r²SCAN run on SrRuO4 [I4_1/a, #88] finished: ΔH_f = -1.81 eV/atom
r²SCAN run on MnNi3Ge2 [P6_3/mmc, #194] finished: ΔH_f = -0.27 eV/atom
r²SCAN run on Ti2NH [P3m1, #156] finished: ΔH_f = -1.31 eV/atom
r²SCAN run on KGe [P-43n, #218] finished: ΔH_f = -0.29 eV/atom
r²SCAN run on orthorhombic SrRuO3 finished: ΔH_f = -2.05 eV/atom
r²SCAN run on CaCo2Ni3 [Cmmm] finished: ΔH_f = -0.01 eV/atom
r²SCAN run on TiCoPt2 [P4/mmm, #123] finished: ΔH_f = -0.76 eV/atom
r²SCAN run on Sr3Si4P6 [P-1, #2], no spin finished: ΔH_f = -0.78 eV/atom
r²SCAN run on GeAs [R3m] finished: ΔH_f = -0.04 eV/atom
r²SCAN+rVV10 run on Zn3BeTe4 [P-43m, #215] finished: ΔH_f = -0.50 eV/atom
r²SCAN run on PbGa4O7 [Pmn2_1, #31] finished: ΔH_f = -1.90 eV/atom
r²SCAN run on NaLaO2 [I41/amd] finished: ΔH_f = -2.89 eV/atom
r²SCAN+rVV10 run on CsCdAs [P4/nmm, #129] finished: ΔH_f = -0.57 eV/atom
r²SCAN run on wurtzite GaN, no spin finished: ΔH_f = -0.65 eV/atom; vs experiment: GaN (P63mc): formation enthalpy -100 kJ/mol, or -0.54 eV/atom
r²SCAN run on Ta5Mo6Fe [Immm, #71] finished: ΔH_f = -0.08 eV/atom
r²SCAN run on Mg3ZnS4 [Pmn2_1, #31] finished: ΔH_f = -1.48 eV/atom
r²SCAN+rVV10 run on MgIn2Se2S2 [R-3m] finished: ΔH_f = -0.99 eV/atom
r²SCAN run on Na2Ca2Ta3O10 [I4/mmm] finished: ΔH_f = -2.97 eV/atom
r²SCAN run on HfIrZn [Pnma, #62] finished: ΔH_f = -0.72 eV/atom
r²SCAN+rVV10 run on NdNiGe3 [Cmmm, #65] finished: ΔH_f = -0.65 eV/atom
HSE06+D3 run on IrSbTe [P213] finished: ΔH_f = -0.67 eV/atom
r²SCAN+U+rVV10 run on Cu2NiTeO6 [I2_12_12_1, #24] finished: ΔH_f = -1.06 eV/atom
r²SCAN run on NbNi3 [Pmmn, #59] finished: ΔH_f = -0.28 eV/atom; vs experiment: formation enthalpy -127.2 kJ/mol, or -0.3296 eV/atom (powder, calorimetry)
r²SCAN run on ScCuSi [Pnma, #62] finished: ΔH_f = -0.69 eV/atom